Simulation summary

[r²SCAN] Nd2O12Te3 (P-3m1), element: O: energy of a vacancy of O in a face = -0.22 eV
[r²SCAN] Al4LaNb2 (I4/mmm): density = 5.29 g/cm³, energy above competing phases = 64 meV/atom, cohesive energy = 4.85 eV/atom, states at Fermi level = 0.89 per eV per atom
[r2SCANh] La3NbO21Rb3ReTa4 (P1): density = 6.66 g/cm³
[r²SCAN] Ba22O39Rb2Si8 (P4/m): density = 5.52 g/cm³, energy above competing phases = 31 meV/atom, cohesive energy = 5.81 eV/atom
[r2SCAN+U+rVV10] CuN2O6 (Pbca): formation energy = -0.45 eV per atom [experiment: CuN2O6 (phase not stated): formation enthalpy -303 kJ/mol (298 K)]
[r2SCANh] Al31As31AuI (R3m): volume = 23.1 Å³ per atom
[SCAN] Ag2Rh2O7 (Fd-3m): volume = 11.3 Å³ per atom
[RPBE] Ni2Pt (001) (P21/m), slab: large: adsorption energy of O by RPBE = 1.13 eV
[r²SCAN] Ti2Ag2Al (I4/mmm): largest atomic moment = 0.72 μB, magnetisation = 0.00 T, size of the spin polarisation at Fermi level = 0.00 %, lead of parallel spins over the best other order = -6 meV per magnetic atom
[r2SCAN+rVV10] Na2Ca9Sn3O4 (Cmmm), (021) surface: surface energy = 0.98 J/m²
[r2SCAN+U] double perovskite FeMn2O6Sb: net magnetic moment = 0.00 μB per atom [experiment: FeMn2O6Sb (ilmenite-type, Fe/Sb disordered, R-3): saturation moment per atom 0.435 μB (ceramic, 10 K, SQUID magnetometry)]
[HSE06] LaScS3 (Pnma): volume = 22.7 Å³ per atom
[r²SCAN] Nb6O (100) (Pmma): work function = 3.36 eV
[r²SCAN] Ag24Pd11Te (Cm): volume = 16.7 Å³ per atom
[G0W0 with spin-orbit coupling] Al2Ge5O13 (P-1): calculated band gap = 5.73 eV
[a learned potential, on slabs that it relaxed and DFT didn't] O9RbTaY4 (P21/m): mean surface energy of the equilibrium shape, from slabs that a learned potential relaxed and DFT didn't = 0.84 J/m², share of the equilibrium shape on its main form of face, from slabs that a learned potential relaxed and DFT didn't = 47 %, flatness of the equilibrium shape, from slabs that a learned potential relaxed and DFT didn't = 1.48, elongation of the equilibrium shape, from slabs that a learned potential relaxed and DFT didn't = 1.29, sphericity of the equilibrium shape, from slabs that a learned potential relaxed and DFT didn't = 0.80
[r2SCAN+rVV10] Rb3Mg3CH3Br8 (Ama2): net magnetic moment = 0.00 μB per atom
[HSE06] BiCaClO2 (P21/m): calculated band gap = 4.54 eV
[PBEsol] FeMg (P6/mmm): largest atomic moment = 2.37 μB, magnetisation = 0.00 T, size of the spin polarisation at Fermi level = 0.00 %, lead of parallel spins over the best other order = -13 meV per magnetic atom
[r²SCAN] Li3O4Ta (I-43m): formation energy = -2.71 eV per atom
[r²SCAN] NaAlO2 (P63/mmc): net magnetic moment = 0.00 μB per atom
[r2SCAN+rVV10] skutterudite Ir2Se3Sn3 (R-3): net magnetic moment = 0.00 μB per atom
[r2SCAN+rVV10] ordered Mg0.5Zn0.5Se (Pmn21): net magnetic moment = 0.00 μB per atom
[r²SCAN] monoclinic GaTe (C2/m): electronic permittivity by r2SCAN = 8.66 [experiment: electronic permittivity 6.2]
[r2SCAN+rVV10] BCu2KS3 (021) (Pnma) (remark: perhaps lowered by a distortion): surface energy = 0.40 J/m²
[HSE06] NaMg2AlTe4 (Pc): calculated least direct gap = 2.85 eV, calculated band gap with spin-orbit coupling = 2.63 eV
[r²SCAN] La2S10SrY9Zn2 (P4/nmm): bulk modulus = 81 GPa
[r2SCAN+rVV10] Cs3Hf12N16 (R-3m): density = 10.05 g/cm³, energy above competing phases = 16 meV/atom, cohesive energy = 6.88 eV/atom, states at Fermi level = 0.16 per eV per atom
[r²SCAN] tetragonal BaO2 (I4/mmm): shear modulus = 40 GPa, Young's modulus = 102 GPa
[r²SCAN] MnCoSi2 (P21): bulk modulus = 206 GPa
[r²SCAN] DyPt3Si2 (C2/m): shear modulus = 64 GPa, Young's modulus = 172 GPa
[the study of doping limits (r2SCAN+rVV10, against HSE06's band edges)] Ge2Sb2Se5 (P-3m1): n-type doping limit below the conduction-band bottom = 0.53 eV, p-type doping limit above the valence-band top = 0.04 eV